Computed values

Experimentally, WSSe (alloy, P63/mmc) has an optical gap of 1.77 eV (1 layer, micro-photoluminescence peak).
Q: What does GW (G0W0@PBE) give for WSSe in Pm (-3.6% biaxial strain in the (001) plane)?
A: The computed smallest direct gap is 1.333 eV.

Task: estimate the PBE result for AlBiO4 in P-421m (remark: doubtful: it includes the strain energy of another functional's geometry).
Answer: formation energy -1.5 eV per atom

Q: What does PET-OMat-S+D3(BJ) (machine-learned potential) give for ordered Cd$_{0.5}$Zn$_{0.5}$Se$_{0.5}$Te$_{0.5}$ in Pmm2?
A: The formation energy is -0.3 eV per atom.

When unstrained TiSi2 (Fddd) is measured, the volume is 14.14 Å³/atom (diffraction).
Q: What does PET-OMat-S (machine-learned potential) give for C49 TiSi$_2$ in Cmcm (-3% uniaxial strain along [010])?
A: The volume is 14 Å³ per atom.

Q: What does PBEsol give for ordered SrHf$_{0.5}$Ti$_{0.5}$O$_3$ in P4/mmm (at 3 GPa)?
A: The lattice constant a is 5.613 Å, the lattice constant c is 4.001 Å, the density is 6.553 g/cm³, the mean distance to the nearest neighbour is 2.125 Å, the shortest distance from O to its first shell of neighbours is 1.928 Å and the longest distance from O to its first shell of neighbours is 2.041 Å.

Q: What does MACE-MPA-0 (machine-learned potential) give for AlB$_2$N$_2$P in P3m1?
A: The volume is 9 Å³ per atom.

Experimentally, Cd0.5Zn0.5S0.5Se0.5 (wurtzite, P63mc) has a band gap of 2.43 eV (film, 300 K, optical transmission).
Task: estimate the HSE06@PBE result for CdZnSSe in Pmm2 (+2% biaxial strain in the (010) plane).
Answer: computed smallest direct gap 1.739 eV

Q: What does LDA give for Co2Al5 in C2/m?
A: The shortest distance from Co to its first shell of neighbours is 2.439 Å and the longest distance from Co to its first shell of neighbours is 2.670 Å.